Calculated properties

At the HSE06 with spin-orbit coupling where it matters, over all directions level, chalcopyrite-type zinc germanium diphosphide (carriers: electrons) shows an effective mass of electrons of 0.38 m_e.
According to r²SCAN+rVV10, a (211)-oriented surface of RuNb4Ta4 in I4/mmm has a surface energy σ of 3.12 J/m².
When Sc2O3 (Ia-3) is measured, the volume is 11.89 Å³/atom (296 K, diffraction). At the r²SCAN0 level, cubic scandium sesquioxide in Ia-3 shows a volume of 11.8 Å³/atom.
When MgV2O6 (C2/m) is measured, the formation enthalpy is -2200 kJ/mol, or -2.534 eV/atom (298 K, Kubaschewski's thermochemical tables). At the r²SCAN+U level, magnesium metavanadate (MgV2O6) in C2/c shows an E_form of -2.55 eV per atom.
According to r2SCAN, Nb25Ca4O40 in P2/m has a volume of 12.8 Å³/atom.
At the r2SCAN level, Cr3V3Si2 in R32 shows a ρ_calc of 6.35 g/cc, an energy relative to the most stable decomposition products of 5 meV per atom, a cohesive energy per atom of 4.62 eV per atom and a DOS(E_F) of 0.43 per eV per atom.
According to HSE06, AlCdCuTe3 in Cc has a theoretical electronic band gap of 1.74 eV.
At the r2SCAN level, GaPt6Zr in P4/mmm shows a volume of 15.6 Å³/atom.